Calculated properties

Calculations on LuBa$_2$SbO$_6$ (R$\bar{3}$m) (constrained to the Ba$_2$LuBiO$_6$ lattice) with HSE06 yield a theoretical lowest direct band-gap energy E$_{dir}$ of 4.729 eV. With evGW@r2SCAN, we obtain for Ca$_4$N$_2$ClI (P$\bar{6}$m2) a theoretical band gap of 4.18 eV. Calculations on ordered Bi$_2$Te$_{0.75}$S$_{2.25}$ (Pm) with r2SCAN+D3(BJ) yield an effective mass of electrons of 0.34 m₀. Calculations on Au2Ga2P2SbAs (P2) with PET-OMAD-S (machine-learned potential) (remark: without LO-TO splitting) yield an ω$_{max}$(Γ) of 370 cm⁻¹. With r²SCAN, we obtain for MnSr$_2$O$_3$ (Immm) (under uniaxial strain of -0.5% in the [010] direction) a theoretical band gap of 0.00 eV. With LDA, we obtain for SnMg$_2$Te$_3$ (P$\bar{3}$m1) a density of states within about 0.2 eV of the Fermi energy of 0.047 states/eV per atom. Calculations on Ti8Mg3Cd (C2/m) with PBEsol yield a formation energy per atom of -0.01 eV/atom. Calculations on RbKTe (F$\bar{4}$3m) with LMBJ (remark: doubtful) yield a hole effective mass m$_h$* harmonically averaged over directions of 4.015 m₀. Calculations on Ag$_2$Sr$_2$AsPO$_8$ (Amm2) with Hartree-Fock yield a bulk modulus B of 73 GPa. Calculations on Cu$_2$GeS$_2$Se (Imm2) with PBEsol (remark: without LO-TO splitting) yield an ω$_{max}$(Γ) of 376 cm⁻¹. Calculations on ordered RhCd$_{0.5}$Zn$_{1.5}$ (Cmmm) with MS0 yield a density of states within about 0.2 eV of the Fermi energy of 0.326 states/eV per atom. With LDA, we obtain for MgLiTeI (R3m) a bulk modulus B of 28 GPa. Calculations on Au$_2$K$_6$IBr$_3$ (C2) with r²SCAN yield a formation energy per atom of -1.41 eV/atom. Calculations on SrTa$_2$O$_6$ (strontium metatantalate) (P4/mmm) with LDA yield an average volume per atom of 13.3 A^3/atom. Experimentally, SrTa2O6 (Pnma) has a volume of 13.12 Å³/atom (diffraction). With PBEsol, we obtain for CuTi$_2$Ge (P4/mmm) (remark: without LO-TO splitting) an ω$_{max}$(Γ) of 327 cm⁻¹. With HSE06, we obtain for AlGa$_3$N$_3$As (Cm) an average volume per atom of 13.5 A^3/atom.